DFT results

ZrTa3Si2Ge2Te4 (Fmm2, No. 42) by rVV10 -> E_f -0.31 eV/atom
LiTaOsGe (F-43m, No. 216) by DFT (r2SCAN) -> E_f -0.42 eV/atom
YZn2 (P-62m, No. 189) by DFT (LDA) (remark: doubtful: it includes the strain energy of another functional's geometry) -> E_f -0.36 eV/atom [experiment: YZn2 (Imma): formation enthalpy -0.4968 eV/atom (powder, 298 K, zinc vapour pressure by dew point)]
Li2TeSeO6F2 (Cm) by rVV10 -> E_f -1.36 eV/atom
TiVSi2 (Immm, No. 71) by DFT (r2SCAN) -> E_f -0.42 eV/atom
CaCdLaAg (P4mm) by PET-OMat-S (machine-learned potential) -> E_f -0.33 eV/atom
ordered CaCd0.5Zn0.5Se2 (R3m, No. 160) by hybrid DFT (HSE06) -> E_f -1.30 eV/atom
CaPdBi (F-43m, No. 216) by hybrid DFT (HSE06) (remark: doubtful: it includes the strain energy of another functional's geometry) -> E_f -0.83 eV/atom
FrCs3Br4 (Cmmm, No. 65) by hybrid DFT (HSE06) -> E_f -1.95 eV/atom
HfBi2 (P4/nmm, No. 129) by hybrid DFT (HSE06) -> E_f -0.12 eV/atom
YCu2Zn3 (P6/mmm, No. 191) by DFT (PBEsol) -> E_f -0.32 eV/atom
ordered Cd0.5Hg0.25Mg0.25S0.25Se0.75 (Pm, No. 6) by PET-OMat-S (machine-learned potential) -> E_f -0.68 eV/atom